Compound; Space group; System; Method; Remark; Result; observed
MgTaAu6; P4/mmm; -; HSE06; -; density of states within about 0.2 eV of the Fermi level 0.415 states/eV per atom; -
Mo4Al2CN; P-31m; -; r2SCAN; -; formation energy -0.21 eV per atom; -
Sn2Zr2O; P4/mmm; -; r2SCAN; doubtful: the cell is unstable against strain in DFT; "elastic constant C11 129.5 GPa; elastic constant C12 183.5 GPa; elastic constant C13 58.92 GPa; elastic constant C33 112.8 GPa; elastic constant C44 -28.74 GPa"; -
Ir3GaGe2; P6/mmm; in the Co3GaGe2 lattice; r2SCAN; -; density of states within about 0.2 eV of the Fermi level 0.418 states/eV per atom; -
CrCoPt6; P4mm; +2% equibiaxial strain in (001), other strain components zero; r2SCAN+rVV10; -; magnetic moment 0.00 μB per atom; -
TaSn2; Fddd; -; PBEsol; -; elastic Debye temperature 275.3 K; -
Mn4Bi3; C2/m; -; PET-OMat-S (machine-learned potential); -; formation energy 0.27 eV per atom; -
MgScNO; Pbcm; -; PBEsol; -; elastic Debye temperature 639.6 K; -
HfGeO4; I41/a; +1.2% biaxial strain in the (110) plane; PBEsol; -; volume 10.3 Å³ per atom; unstrained HfGeO4 (I41/a): volume = 10.34 Å³/atom (diffraction)
CaLa2CoBi; Imma; -; vdW-DF-C09; -; density of states within about 0.2 eV of the Fermi level 0.666 states/eV per atom; -
BiAsSb2S3Te3; Pm; on the lattice of ScBiSb2S3Te3; HSE06+D3(BJ); doubtful; onset of strong absorption (10 per μm) 1.329 eV; -
Al2Te3; R-3c; -; r2SCAN; -; "density 5.370 g/cm³; mean distance to the nearest neighbour 2.766 Å; lattice constant a 7.015 Å; lattice constant c 19.02 Å; mean distance from the Al site to its 6 nearest neighbours 2.805 Å"; Al2Te3 (hexagonal): density = 4.5 g/cm³ (298 K)
ZrPd2In; P4/mmm; -; r2SCAN+SOC; -; computed band gap 0.00 eV; ZrPd2In (Heusler, Fm-3m): band gap = 0 eV (a metal, no gap)
pyrochlore Gd2Sn2O7; -; -; PBEsol; -; magnetic moment 1.27 μB per atom; -
MoWB; P4/mbm; -; r2SCAN; -; "density of states within about 0.4 eV of the Fermi level 0.548 states/eV per atom; shear modulus (Hill average) 164.5 GPa; Young's modulus (Hill average) 421.9 GPa; elastic constant C11 545.0 GPa; elastic constant C12 196.3 GPa; elastic constant C13 229.8 GPa"; -
MgCdSc3Ag; I4/mmm; -2% biaxial strain parallel to (110); TM; -; density of states within about 0.4 eV of the Fermi level 0.968 states/eV per atom; -